Calculated properties

Li2VOF4 in Cc | r²SCAN+U | formation energy per atom -3.03 eV/atom
LaZrNi10 in Pmmm | DFT (r2SCAN) | formation energy per atom -0.25 eV/atom
sodium lithium ruthenium fluoride Na2LiRuF6 in P21/c | DFT (r2SCAN) | formation energy per atom -2.61 eV/atom
intermetallic LaY3Mg in C2/m | DFT (r2SCAN) | formation energy per atom -0.02 eV/atom
V2(PO4)3 in P21/c | r²SCAN+U | formation energy per atom -2.41 eV/atom
intermetallic La3Os in Pnma | DFT (r2SCAN) | formation energy per atom -0.17 eV/atom
intermetallic ScAl3 in P63/mmc | DFT (r2SCAN) | formation energy per atom -0.47 eV/atom [observed: ScAl3 (L12 ordered cubic, Pm-3m): formation enthalpy = -174 kJ/mol, or -0.451 eV/atom (300 K)]
In3TeCl7 in Cm | r²SCAN+rVV10 | formation energy per atom -1.27 eV/atom
intermetallic Hf2Mn in Cmcm | DFT (r2SCAN) | formation energy per atom 0.00 eV/atom
rubidium scandium plutonium selenide Rb4ScPu3Se8 in R-3m | r²SCAN+rVV10 | formation energy per atom -1.83 eV/atom
intermetallic NiRh2 in Cmcm | DFT (r2SCAN) | formation energy per atom 0.04 eV/atom
Na2Pd(NO2)4 in Pna21 | DFT (r2SCAN) | formation energy per atom -0.68 eV/atom
AlSCl in C2/m | r²SCAN+rVV10 | formation energy per atom -1.50 eV/atom
intermetallic La2Ni2Ru in C2/c | DFT (r2SCAN) | formation energy per atom -0.23 eV/atom
C6H4Cl2N2O in C2/c | r²SCAN+rVV10 | formation energy per atom -0.20 eV/atom
zinc aluminum telluride ZnAl2Te4 in Fd-3m | r²SCAN+rVV10 | formation energy per atom -0.48 eV/atom
CsBBr3 in Pnnm | r²SCAN+rVV10 | formation energy per atom -1.19 eV/atom
C6H5Br3Se in C2/c | r²SCAN+rVV10 | formation energy per atom -0.01 eV/atom
CrMoSiO6 in P42nm | r²SCAN+U | formation energy per atom -2.41 eV/atom